Simulation summary

With hybrid DFT (HSE06), we obtain for BaSr$_3$O$_3$ (No. 44) ((001) biaxial strain, ε = -1%) a calculated E$_g$^dir of 0.693 eV. With r2SCANh, we obtain for bismuth oxyfluoride (No. 166) (sheared by +1.5% between the [1$\bar{1}$00] and [0001] axes) a calculated E$_g$^dir of 4.434 eV. In experiments on unstrained BiOF (P4/nmm), the band gap is 3.64 eV (optical gap). Calculations on ScHf$_2$NbO$_8$ (No. 119) with RS-DDH yield a calculated E$_g$^dir of 4.631 eV. Calculations on Ga2Al2PSb3 (C2) (on the lattice of Ga2Al2AsSb3) with HSEsol yield a calculated E$_g$^dir of 1.290 eV. Calculations on C$_2$H$_6$Cl$_5$SeTa (No. 36) (sheared by +1.12% between the [001] and [100] axes) with DFT (r2SCAN) (remark: doubtful: the cell may not be fully relaxed) yield a calculated E$_g$^dir of 2.519 eV. With DFT (PBEsol), we obtain for H$_8$NC$_3$Cl (No. 14) (+2.4% strain along [010], no Poisson relaxation) a calculated E$_g$^dir of 5.727 eV. Calculations on AlSnSb (No. 164) (in the unit cell of AlGeSb) with r2SCAN+rVV10 yield a calculated E$_g$^dir of 1.225 eV. Calculations on ordered In$_{0.6}$Ga$_{0.2}$Al$_{0.2}$Sb (No. 44) with LAK yield a calculated E$_g$^dir of 0.553 eV.